PBE+D3 run on anti-Ruddlesden-Popper Sr4P2O, (001) in-plane biaxial strain of +1.5% finished: volume = 27.1 Å³/atom
DFT (PBE) run on δ-niobium nitride finished: volume = 10.8 Å³/atom; vs expt.: volume = 10.57 Å³/atom (diffraction)
WC run on silica [No. 40] finished: volume = 15.5 Å³/atom; vs expt.: SiO2 (P3221): volume = 12.55 Å³/atom (diffraction)
GFN1-xTB (tight binding) run on PbSi3C2Ge2 [No. 35], -3% [001] uniaxial strain finished: volume = 17.1 Å³/atom